Computed values

PET-OMat-S (machine-learned potential) run on Cr3Rh4 in I4/mmm, +1.5% biaxial strain in the (001) plane finished: V/N = 13.3 Å³ per atom
GFN1-xTB (tight binding) run on CGe2Si2 in Imm2, #44, pressure: 12 GPa finished: V/N = 16.7 Å³ per atom
PET-OMat-S (machine-learned potential) run on CaPb2SrTe4 in Imma, #74, Imma-ordered, unlike-pair fraction 46% finished: V/N = 35.7 Å³ per atom
r2SCAN run on S2SeSn5Te2 in R-3m, #166, pressure: 2 GPa finished: V/N = 27.0 Å³ per atom
MACE-MPA-0 (machine-learned potential) run on chalcopyrite CdGeAs2 in I-42d, at 1 GPa finished: V/N = 25.9 Å³ per atom
rVV10 run on C6H8N3O5Re in P-1, #2 finished: V/N = 10.1 Å³ per atom; vs experimental value: volume = 10.56 Å³/atom (292 K, diffraction)
r²SCAN+D3(BJ) run on α-CF4 finished: V/N = 12.6 Å³ per atom; vs experimental value: volume = 13.28 Å³/atom (diffraction)
r2SCAN run on Cu2HgSiSeS2Te in Cm, +3% uniaxial strain along [001] finished: V/N = 22.4 Å³ per atom